Calculated properties

According to DD-r²SCANH, Sr2SnO4 (distrontium stannate) (space group #138) has a calculated widest gap near the Fermi level of 5.990 eV and a calculated gap between filled and empty levels of 5.990 eV. When Sr2SnO4 (Cmce) is measured, the optical gap is 4.6 eV (roughly, at an unstated temperature, by optical absorption).
At the r²SCAN-L level, ScVFe2 (space group #123) (remark: doubtful: it includes the strain energy of another functional's geometry) shows an energy of formation of -0.1 eV/atom.
At the mTASK level, the point defect V_Cd[0] (next to 3 S and 1 Se) in Cd3SSe2 (space group #186) (48-atom cell) shows a calculated widest gap near the Fermi level of 2.410 eV and a calculated gap between filled and empty levels of 0.000 eV.
According to mBEEF, YSc3O6 (space group #31) (remark: doubtful: it includes the strain energy of another functional's geometry) has an energy of mixing from Sc2O3 and Y2O3 in the Pnma structure of 51.45 meV/atom.